Task: estimate the r2SCAN result for Ga2CS [R3m, rhombohedral].
Answer: CBM effective mass 0.33 mₑ

Task: estimate the HSE06@PBE result for GeS [R3m].
Answer: calculated lowest direct band-gap energy E_dir 0.324 eV
Experiment gives GeS (Pnma) a smallest direct gap of 1.6 eV (single crystal, room-temperature absorption).